First-principles data

| Crystal | Space group | System | Functional | Remark | Result | experimental value |
|---|---|---|---|---|---|---|
| Zr₄CoN₅ | I4/m | magnetic ordering: ferromagnetic | r²SCAN+rVV10 | doubtful: it includes the strain energy of another functional's geometry | enthalpy of formation -1.7 eV atom⁻¹ | - |
| Cs₂GeClBr₅ | I4mm | - | HSE06 | - | enthalpy of formation -1.3 eV atom⁻¹ | - |
| Sc₂SiSe | R3̄m | uniaxially strained by +3% along [112̄0], zero transverse strain | r2SCAN | - | average nearest-neighbour interatomic distance 2.724 Å; min. Sc–1NN distance 2.699 Å; d_max from Sc to its first coordination shell 2.851 Å | - |
| Al₄SiO₈ | C2/m | -1.2% equibiaxial strain in (001) | HSE06 | - | calculated band-gap energy 6.9 eV | unstrained Al4SiO8 (mullite, Pbam): band gap 7.7 eV (single crystal, electron energy loss) |
| CuAu₃ | Pmmn | biaxially strained by +1.6% in the (001) plane, cell otherwise fixed | HSE06 | doubtful: the k-mesh, or the interpolation on it, may be too coarse | density of electronic states g(E) within roughly 0.2 eV on either side of the Fermi level 0.263 states/eV per atom | - |
| Al₅Rh₃Pt₂ | P4/mmm | - | PBEsol | - | V/N 14 Å3/atom | - |
| GaCd₂AgS₄ | Pmn2₁ | -2.4% axial strain in the [001] direction | HSE12s | - | calculated minimum direct band gap 2.440 eV | unstrained GaCd2AgS4 (orthorhombic, Pmn21): optical gap 2.15 eV (300 K) |
| Ni₃MgLi₂H₉ | P3̄m1 | -1.5% equibiaxial strain in (0001) | PET-OMat-S (machine-learned potential) | - | V/N 7 Å3/atom | - |
| Sn₄In₂CuAu | P3m1 | - | r2SCAN | - | a 4.377 Å; unit-cell parameter c 11.93 Å; volumetric mass density 8.099 g/cm³; average nearest-neighbour interatomic distance 2.819 Å | - |
| C₄H₈N₁₀O₈ | P1̄ | +1.5% equibiaxial strain in (001) | r²SCAN+D3(BJ) | - | V/N 10 Å3/atom | unstrained C4H8N10O8 (P-1): volume 9.79 Å³/atom (296 K, diffraction) |
| In₄Pd₃ | R3̄m | - | r2SCAN | - | volumetric mass density 8.729 g/cm³; average nearest-neighbour interatomic distance 2.730 Å; a 4.177 Å; unit-cell parameter c 29.40 Å; average first-shell bond length around the In site 2.833 Å | - |
| Al4NP2As | Pmm2 | - | AM05 | - | V/N 18 Å3/atom | - |
| zinc-blende Si₀.₅Sn₀.₅ | - | - | r2SCAN | - | V/N 27 Å3/atom | - |
| ZnPb₂O₂Cl₂ | C2/m | biaxially strained by +3% in the (001) plane, cell otherwise fixed | r²SCAN+rVV10 | - | energy difference ΔE with respect to the unstrained lattice 13.79 meV per atom; direction-averaged in-plane stress σ_ip (positive for tension) 3.679 GPa | - |
| GaIrRuCr | R3m | -1% axial strain in the [11̄00] direction | PBEsol | doubtful: the result may have an error that comes from the set-up or the analysis | largest local spin magnetic moment μ_spin 2.160 μB | - |
| Sn₇S₂Se₂Te₃ | C2/m | +3% axial strain in the [100] direction | HSE06 | - | calculated band-gap energy 0.0 eV | - |